Computed values

Calculations on rhombohedral NaLiSbNbS6 in R3 (under uniaxial strain of +3% in the [0001] direction) with PBE yield an avg. transverse strain εT of -0.150 %.
With PBEsol, we obtain for orthorhombic SnZrCo2H6 in Amm2 ((001) in-plane biaxial strain of +0.8%) a net spin moment of 0.04 μB per atom.
Calculations on orthorhombic Ti2ZrBa3O9 in Cmm2 ((100) in-plane biaxial strain of +1.6%) with PBEsol yield a lattice parameter along the a axis of 5.647 Å, a unit-cell edge length b of 17.37 Å, a unit-cell parameter c of 4.225 Å, a volumetric mass density of 5.953 g/cm3, a mean distance to the closest neighbouring atom of 2.118 Å and a shortest Ba–neighbor distance in the first coordination shell of 2.813 Å.
Calculations on trigonal MoWN2 in P3m1 (+1.5% biaxial (11-20) strain at constant perpendicular cell length) with PBEsol yield a D(E) averaged from about 0.2 eV below to about 0.2 eV above EF of 0.716 states/eV per atom.
With PET-OMAD-S (machine-learned potential), we obtain for B2 MoW (-4.5% strain along the [111] axis, no transverse cell relaxation) a strain energy per atom of 46.17 meV per atom and a uniaxial stress σ (positive in tension) of -22.87 GPa.
Calculations on tetragonal Pb3CdO4 in P4mm with r2SCAN+rVV10 yield a calculated band gap of 1.66 eV.
With rVV10, we obtain for Ge2Au2Te5 in P-3m1 (remark: doubtful) a D(E) averaged from about 0.2 eV below to about 0.2 eV above EF of 0.438 states/eV per atom.
With PBE+D3, we obtain for rhombohedral InBP2 in R3m a D(E) averaged from about 0.2 eV below to about 0.2 eV above EF of 0.063 states/eV per atom.
Calculations on tetragonal NbHf3O8 in P4/mmm with PBE yield an E_form of -3.09 eV/atom.
Calculations on rhombohedral Hg4CdS5 in R3m with Stillinger-Weber (force field) yield a lowest optical phonon frequency at Γ (imaginary shown as negative) of 33.77 cm^-1.
Calculations on monoclinic Sn3Ge4Si3 in Cm with PBE yield a cell volume per atom of 26.2 Å³/atom.
Calculations on In3AlP4 in P-43m (-2.4% biaxial strain in the (001) plane) with GW (G0W0 from PBEsol) yield a calculated direct band gap of 1.809 eV. In the lab, In3AlP4 (alloy, P63mc) shows a band gap of 2.05 eV (nanostructure, 300 K, cathodoluminescence).
With HSE06, we obtain for rhombohedral germanium(II) telluride a calculated band gap of 0.81 eV. Measurements on GeTe (R3m) find an optical gap of 0.8 eV (crystalline, approximate absorption edge, probably Burstein-shifted above the true gap).
With PBEsol, we obtain for hexagonal Ru4GePb in P-6 a D(E) averaged from about 0.4 eV below to about 0.4 eV above EF of 1.397 states/eV per atom, a spin polarisation of the electronic states near the Fermi level of -3.58 % and a largest on-site spin moment of 0.208 μB.
Calculations on TiCo2PtSi4 in Pm with PET-OMat-S (machine-learned potential) yield a Voigt–Reuss–Hill shear modulus of 57.04 GPa and a VRH Young's modulus of 152.6 GPa.
With PBE, we obtain for trigonal AlGaHg2O4 in P-3m1 a cell volume per atom of 13.0 Å³/atom.
Calculations on HgMg2SeTe2 in P3m1 (+2.4% biaxial strain in the (0001) plane, other dimensions held) with PET-OMAD-S+D3(BJ) (machine-learned potential) (remark: without LO-TO splitting) yield a highest-frequency Γ mode without LO–TO splitting of 281 cm^-1.
Calculations on trigonal elemental sulfur (S) in P3_221 with GW (G0W0 from PBE) yield a calculated band gap of 3.28 eV. In experiments on S (Fddd), the band gap is 2.6 eV (300 K).
With PBE0@PBE, we obtain for a nanosheet of indium(II) selenide (InSe) (biaxial strain ε∥ = +2%) a calculated direct band gap of 2.390 eV.
With rev-vdW-DF2, we obtain for orthorhombic Hg3CdMgSe5 in Imm2 a calculated band gap of 0.00 eV.
Calculations on SnO in Cmce (started as Cmc21) with vdW-DF yield an energy relative to the Cmce phase of 0.000 meV per atom.
With PBEsol, we obtain for defect chalcopyrite cadmium aluminum selenide ((001) in-plane biaxial strain of +0.8%) a lowest optical phonon frequency at Γ (imaginary shown as negative) of 64.37 cm^-1, an orientationally averaged electronic relative permittivity εr,∞ of 6.458, a long-wavelength index of refraction (isotropic average) of 2.541 and a birefringence (ne − no) of -0.031.
With PBEsol, we obtain for trigonal CoWGe in P3_112 an E_form of 0.16 eV/atom.
With r2SCAN, we obtain for hexagonal NbSiC2 in P6_3mc a cell volume per atom of 12.3 Å³/atom.
With PBE, we obtain for IrCo3Si4 in R3 (-1% biaxial strain in the (0001) plane) a cell volume per atom of 11.5 Å³/atom.
Calculations on tetragonal disodium peroxide (NaO) in P4_2/mmc with HSE06 yield a calculated band gap of 0.00 eV.
With PBEsol, we obtain for hcp columbium (remark: doubtful: it includes the strain energy of another functional's geometry) a ΔE vs. BCC of 307.3 meV per atom.
With r2SCAN, we obtain for trigonal Ti3CaBa2O9 in P-3m1 an E_form of -3.39 eV/atom.
With PBEsol, we obtain for orthorhombic CdAuSi8 in Cmmm an E_form of 0.21 eV/atom.
Calculations on orthorhombic PbGaLu in Imma with PBE yield a D(E) averaged from about 0.2 eV below to about 0.2 eV above EF of 0.575 states/eV per atom.
Calculations on orthorhombic LiNa5S6 in Amm2 ((001) in-plane biaxial strain of -1.5%) with PBE yield a hole effective mass (harmonic mean over directions) of 0.968 mₑ, a strain energy per atom of 1.689 meV per atom and a mean in-plane stress (negative in compression) of -0.847 GPa.
With PBE, we obtain for a nanosheet of GeBiSbTe4 (biaxial strain ε∥ = -2%) (remark: without LO-TO splitting) a highest-frequency Γ mode without LO–TO splitting of 187 cm^-1.